First-principles data

Crystal, Space group, System, Functional, Remark, Result, observed
tetragonal Pb2CaTa3O9, P4/mmm, biaxially strained by +1% in the (001) plane, PBEsol, -, calculated band gap 0.00 eV, -
monoclinic ordered Si0.5Ge0.5S2, P21, -, MACE-MPA-0 (machine-learned potential), without LO-TO splitting, top optical phonon 455 cm⁻¹, -
orthorhombic ZrTa7Si8, Pmmm, -, r²SCAN, -, volume 16.0 Å³ per atom, -
rhombohedral BaHgSe2, R-3m, -, SevenNet-l3i5 (machine-learned potential), -, volume 45.7 Å³ per atom, "BaHgSe2 (Pmc21): volume = 30.76 Å³/atom (153 K, diffraction)"
Fe4Co3Pt, Cmmm, +2% uniaxial strain along [010], PBE, -, "density of states within about 0.2 eV of the Fermi level 0.997 states/eV per atom; spin polarisation near the Fermi level -69.45 %; largest spin moment on one atom 2.811 μB; energy relative to the unstrained cell 0.957 meV/atom; uniaxial stress, positive in tension 1.031 GPa", -
rhombohedral ordered Sc0.6Ga0.4N, R-3m, -, PBE, -, volume 10.8 Å³ per atom, -
NaCl-type AlP, -, -, PBEsol, -, volume 16.0 Å³ per atom, -
monoclinic InGaAlAs3, Cm, -, PBEsol, -, energy of formation -0.31 eV per atom, -
3C-SiC, F-43m, -1.5% uniaxial strain along [110], GFN1-xTB (tight binding), without LO-TO splitting, top optical phonon 702 cm⁻¹, "unstrained SiC (3C (zinc blende), F-43m): highest zone-centre phonon = 797.5 cm⁻¹ (292 K, FTIR reflectance)"
bronze-phase TiO2, -, biaxially strained by -1.5% in the (001) plane, GFN1-xTB (tight binding), -, volume 10.4 Å³ per atom, unstrained TiO2 (P42/mnm): volume = 10.41 Å³/atom (diffraction)
trigonal InGaNAs, P3m1, -, LDA, -, bulk modulus 96 GPa, -
tetragonal Co2NiSi6, I4/mmm, uniaxial [100] strain of +1%, LDA, -, "density of states within about 0.2 eV of the Fermi level 0.235 states/eV per atom; energy relative to the unstrained cell 0.967 meV/atom; uniaxial stress, positive in tension 2.329 GPa", -
orthorhombic W2MoSi6, C222, shear strain of +1.5% between the [001] and [010] directions, PBEsol, -, mean distance to the nearest neighbour 2.552 Å; shortest distance from Si to its first shell of neighbours 2.545 Å; longest distance from Si to its first shell of neighbours 2.672 Å, -
monoclinic YSc4InN6, C2/m, biaxially strained by +2.4% in the (001) plane, SevenNet-0 (machine-learned potential), -, "energy relative to the unstrained cell 15.54 meV/atom; mean in-plane stress, positive in tension 8.253 GPa", -
orthorhombic FeSbO4, F222, -, PBEsol, -, net moment 0.00 μB per atom, -
trigonal WCoGe, P3112, -, LAK, -, volume 13.9 Å³ per atom, -
monoclinic ordered SnS1.25Se0.75, Cm, "Cm chemical order, 50% hetero-pairs", MACE-MPA-0 (machine-learned potential), doubtful: it includes the strain energy of another functional's geometry, energy relative to the Cm order with 33% unlike pairs -5.525 meV/atom, -
mitrofanovite Pt3Te4, -, biaxially strained by +2% in the (0001) plane, PBE+D3(BJ), -, volume 23.4 Å³ per atom, unstrained Pt3Te4 (R-3m): volume = 23.21 Å³/atom (diffraction)
hexagonal close-packed Mg, -, biaxially strained by -1% in the (0001) plane, PBE, -, lowest optical phonon at the zone centre (negative if imaginary) 148.9 cm⁻¹, -
cubic Dy2IrNi, Fm-3m, -, r²SCAN, -, net moment 2.44 μB per atom, -
tetragonal HfTiSnSiO8, I-4m2, at 4 gigapascals, r²SCAN, -, mean electron mass 2.46 electron masses, -
monoclinic ordered W0.5Mo0.5O3, P21, uniaxial [100] strain of +2%, PBEsol, -, calculated smallest direct gap 1.206 eV, -
HfZrO4, Cmmm, -, PBEsol, -, energy of formation -3.52 eV per atom, -
alpha-WO3, P4/nmm, biaxially strained by +1.6% in the (001) plane, PET-MAD-S 1.6 (machine-learned potential), -, volume 14.1 Å³ per atom, unstrained WO3 (P4/nmm): volume = 13.83 Å³/atom (diffraction)